First-principles data

Experimentally, Ag2GeS3 (Cmc21) has a band gap of 1.98 eV (optical absorption edge). When Ag$_2$GeS$_3$ (No. 36) (on the r2SCAN structure) is calculated with r2SCAN with spin-orbit coupling, the calculated band gap is 0.9 eV.
As measured, TeO2 (P41212) has a formation enthalpy of -77.58 kcal/mol (291 K). We ran BLYP on alpha-tellurium(IV) oxide and found that its energy of formation is -0.9 eV/atom.
Experimentally, KClO3 (P21/m) has a formation enthalpy of -382 kJ/mol (298 K). We ran r2SCANh on monoclinic KClO3 (P21/m) and found that its energy of formation is -0.8 eV/atom.
Experiment gives CaF2 (Fm-3m) a bulk modulus of 83 GPa (fluorite). We ran vdW-DF3-opt2 on CaF2 (Fm-3m) and found that its bulk modulus is 86 GPa.
In experiments on ZrS2 (P-3m1), a = 3.662, c = 5.813 Å (octahedral coordination). When 1T-zirconium(IV) sulfide (No. 164) is calculated with r2SCAN-L, the lattice constant a is 3.682 Å and the lattice constant c is 6.055 Å.
Experimentally, SnTe (Fm-3m) has a shear modulus of 19.7 GPa (ultrasonic pulse echo), a Young's modulus of 51.2 GPa (ultrasonic pulse echo), a Poisson's ratio of 0.3 (ultrasonic pulse echo), a C11 of 112.5 GPa (298 K) and a C12 of 2.1 GPa (298 K). When rock-salt tin monotelluride is calculated with r2SCAN+D4, the isotropic shear modulus is 31.5 GPa, the isotropic Young's modulus is 76.9 GPa, the isotropic Poisson's ratio is 0.219, the elastic constant C11 is 133 GPa, the elastic constant C12 is 1.8 GPa and the elastic constant C13 is 1.8 GPa.
Experimentally, Na2In2GeSe6 (Cc) has a band gap of 2.47 eV (powder, UV-vis-NIR diffuse reflectance). When Na$_2$In$_2$GeSe$_6$ (No. 9) (on the r2SCAN+rVV10 structure) is calculated with G0W0 from r2SCAN, the calculated band gap is 3.0 eV.
We ran DFT (LDA) on ZrW$_2$O$_8$ (zirconium tungstate) (No. 198) and found that its energy of formation is -2.7 eV/atom.
When LiTaO3 (R3c) is measured, the longitudinal speed of sound is 6.2 km/s (single crystal), the transverse speed of sound is 3.514 km/s (trigonal, 298 K, Hill average of measured adiabatic single-crystal elastic constants) and the Debye temperature is 452 K (diffraction, tantalum-rich crystal, X-ray Debye-Waller factor). We ran MS2 on ferroelectric lithium metatantalate and found that its longitudinal speed of sound is 5.88 km/s, its transverse speed of sound is 3.51 km/s and its Debye temperature is 528 K.
Experimentally, LaAl2 (Fd-3m) has a bulk modulus of 69 GPa. When cubic Laves phase LaAl2 (Fd-3m) (on the r2SCAN structure) is calculated with RPA, the bulk modulus is 74 GPa.
We ran LAK on C15 CePt$_2$ and found that its volume is 20 Å³/atom.
In the lab, Bi2Te3 (R-3m) shows a volume of 33.95 Å³/atom (diffraction). When rhombohedral Bi2Te3 (R-3m) is calculated with SCAN, the volume is 36 Å³/atom.
When Zn$_3$In$_2$S$_6$ (No. 156) is calculated with DFT (r2SCAN), the cohesive energy is 3.26 eV per atom.
Experiment gives NaNO2 (Imm2) a = 3.502, b = 5.379, c = 5.521 Å (30 K, diffraction, on the paper's own axes). When NaNO2 (Imm2) is calculated with SCAN, the lattice constant a is 3.454 Å, the lattice constant b is 5.356 Å and the lattice constant c is 5.478 Å.
We ran SCAN on Mo$_5$Ge$_3$ (No. 193) and found that its lattice constant a is 7.377 Å and its lattice constant c is 5.099 Å.
Experiment gives CsCl (Pm-3m) a zone-centre TO phonon of 99.3 cm⁻¹. When α-CsCl (Pm-3m) is calculated with optB88-vdW, the TO phonon at Γ is 102 cm⁻¹.
As measured, BaFeSi4O10 (P4/ncc) has a = 7.516, c = 16.077 Å (gillespite). We ran BLYP on gillespite I (BaFeSi$_4$O$_{10}$) and found that its lattice constant a is 7.627 Å and its lattice constant c is 16.668 Å.
When CsCl-type TiFe is calculated with BLYP, the net moment is 0.0 μB/atom.
When orthorhombic osmium diboride is calculated with rev-vdW-DF2, the elastic constant C33 is 760 GPa, the elastic constant C44 is 193 GPa and the elastic constant C66 is 191 GPa.
When spinel mercury thiochromite is calculated with vdW-DF2, the volume is 21 Å³/atom.
When YbAl2 (Fd-3m) is calculated with AM05, the energy of formation is -0.4 eV/atom.
In experiments on AlAs (F-43m), the shear modulus is 44 GPa, the Young's modulus is 116 GPa, the Poisson's ratio is 0.26 (zincblende), the C11 is 119.3 GPa (zinc blende, 300 K) and the C12 is 57 GPa (zincblende, 298 K). When zinc-blende AlAs (F-43m) is calculated with BEEF-vdW, the isotropic shear modulus is 41.1 GPa, the isotropic Young's modulus is 102 GPa, the isotropic Poisson's ratio is 0.243, the elastic constant C11 is 104 GPa, the elastic constant C12 is 47.5 GPa and the elastic constant C13 is 47.5 GPa.
When NiTa2O6 (P42/mnm) is calculated with BEEF-vdW, the calculated least direct gap is 1.65 eV.
We ran hybrid DFT (HSE06) on α-MnMoO4 (C2/m) (remark: in its own antiferromagnetic order) and found that its net moment is 0.0 μB/atom.
When GdRu2 (P63/mmc) is measured, the formation enthalpy is -65.1 kJ/mol (powder, direct synthesis calorimetry). We ran DFT (PBE) on MgZn2-type GdRu$_2$ and found that its energy of formation is -0.2 eV/atom.
Experiment gives Rb3Nb2AsSe11 (Cc) a volume of 29.12 Å³/atom (diffraction). When Rb3Nb2AsSe11 (Cc) is calculated with DFT (r2SCAN), the volume is 31 Å³/atom.
When AlO(OH) (Pmn21) is calculated with LAK, the elastic constant C33 is 323 GPa, the elastic constant C44 is 145 GPa and the elastic constant C66 is 127 GPa.
When TiTe2 (P-3m1) is measured, the formation enthalpy is -50.9 kcal/mol. When 1T-titanium(IV) telluride (No. 164) is calculated with RPBE (remark: it relaxed far from the starting structure), the energy of formation is -0.7 eV/atom.
As measured, V5Si3 (I4/mcm) has a = 9.428, c = 4.75 Å (T1, tetragonal). We ran DFT (LDA) on tetragonal pentavanadium trisilicide and found that its lattice constant a is 9.236 Å and its lattice constant c is 4.635 Å.
When Pb4Ga4GeS12 (P-421c) is calculated with BEEF-vdW, the energy of formation is -0.6 eV/atom.
We ran DFT (LDA) on Bi3FeMo2O12 (C2/c) and found that its volume is 13 Å³/atom.
In experiments on In (I4/mmm), the longitudinal speed of sound is 2.56 km/s (polycrystal, 293 K), the transverse speed of sound is 0.74 km/s (293 K) and the Debye temperature is 108 K (low-temperature value). When body-centered tetragonal indium metal is calculated with optB86b-vdW, the longitudinal speed of sound is 2.64 km/s, the transverse speed of sound is 1.04 km/s and the Debye temperature is 113 K.